First-principles data

| compound | space group | case | method | remark | result | experimental value |
|---|---|---|---|---|---|---|
| C15 YAl2 | - | - | DFT-r2SCAN | - | lowest optical phonon frequency at Γ (imaginary shown as negative) 164.2 cm⁻¹ | - |
| TiPtSi | Pnma, no. 62 | -4.5% (001) biaxial strain | PET-MAD-S 1.6 (machine-learned potential) | - | lowest optical phonon frequency at Γ (imaginary shown as negative) 83.04 cm⁻¹ | - |
| Cu2PbGeS4 | I-4, no. 82 | +2.4% biaxial (001) strain at constant perpendicular cell length | PET-MAD-S 1.6 (machine-learned potential) | - | lowest optical phonon frequency at Γ (imaginary shown as negative) 42.83 cm⁻¹ | - |
| CdO | Fm-3m, no. 225 | - | DFT (LDA) | - | atomic volume 12 Å³ per atom | volume 12.94 Å³/atom (diffraction) |
| CdMgV2O7 | C2, no. 5 | - | DFT (LDA) | - | atomic volume 12 Å³ per atom | - |
| HfVSiGe | Pmm2, no. 25 | +2.4% (001) biaxial strain | DFT-PBEsol | - | electronic density of states near the Fermi level (within about 0.2 eV) 0.530 states/eV per atom; elastic strain energy 11.25 meV per atom; average in-plane stress (tensile positive) 5.288 GPa | - |
| W2Mo2S5Se3 | Cm, no. 8 | shear strain of +2.25% between the [001] and [010] directions | DFT (LDA) | - | computed minimum vertical band gap 1.324 eV | - |
| ordered W0.5Mo0.5O3 | Pmm2, no. 25 | uniaxially strained by -0.75% along [001] | PBE+rVV10L+U | doubtful | mh* (harmonic average over directions) 1.681 m_e | - |
| AgCuO | Cmme, no. 67 | uniaxially strained by +3.6% along [001] | PBE+D3 | - | atomic volume 16 Å³ per atom | - |
| TiTaGe2Si2 | F222, no. 22 | uniaxially strained by -0.75% along [100] | PET-OMat-S (machine-learned potential) | - | atomic volume 15 Å³ per atom | - |
| SrLaGaO4 | I4mm, no. 107 | uniaxially strained by -1% along [110] | WC | - | average electron effective mass 0.70 m_e | - |
| PtAgCu2 | R-3m, no. 166 | - | EAM (force field) | - | incompressibility 138 GPa | - |